r2SCAN+D3 predicts that Br (elemental bromine) in Cmcm has a heat of formation of 0.11 eV per atom.
r²SCAN predicts that PaOF3 in R-3c has a ρ of 7.94 g/cm^3 and an atomization energy per atom of 6.35 eV per atom.
r²SCAN predicts that Ca3Sc2Si3O12 in Ia-3d has a net magnetic moment μ of 0.00 Bohr magnetons per atom.
r²SCAN gives Li3Cu3V2O8 in C2/c an atomic volume of 11.2 A^3/atom.
r²SCAN gives Ba2YF7 in P-1 a ρ of 4.93 g/cm^3 and an atomization energy per atom of 5.73 eV per atom.
r2SCANh predicts that Zn2SiSe4 in I-42m has a calculated energy gap of 3.19 eV.
In experiments on SrIBr (Pnma), the optical gap is 5.7 eV (78 K). PBE0 gives SrIBr in P4/nmm a calculated energy gap of 5.41 eV.
r2SCAN+U gives Ca2MnSbO6 in P-1 a largest site-resolved magnetic moment of 3.35 Bohr magnetons, a magnetisation μ0M of 0.00 T and an energy of the lowest non-ferromagnetic order relative to the ferromagnetic state of -3 meV per magnetic atom.
HSE predicts that Li5Mg3MoO8F in P31m has a calculated energy gap of 3.87 eV.
r2SCAN+U gives Pb2Mn7O9 in Imm2 (remark: the magnetic order is undecided) a largest site-resolved magnetic moment of 4.00 Bohr magnetons, a magnetisation μ0M of 0.21 T and an energy of the lowest non-ferromagnetic order relative to the ferromagnetic state of -160 meV per magnetic atom.
r2SCAN+U gives In4VF7 in Cm a heat of formation of -2.25 eV per atom.
r2SCAN+rVV10 predicts that ordered Rb0.7K0.3Cl in Cm has a net magnetic moment μ of 0.00 Bohr magnetons per atom.
r2SCAN+U gives Na4Mn3Si2O9 in P-62m a magnetization allowing for noncollinear spins of 0.00 T and an EFM − E_min (minimum over collinear and non-collinear orders) of 114 meV per magnetic atom.
r²SCAN predicts that NaCuMnS2 in P21/m has a heat of formation of -0.95 eV per atom.
r²SCAN gives Na2CdO2 in C2/c a heat of formation of -1.35 eV per atom.
r2SCAN+rVV10 predicts that LuHS2 in Cmc21 has a net magnetic moment μ of 0.00 Bohr magnetons per atom.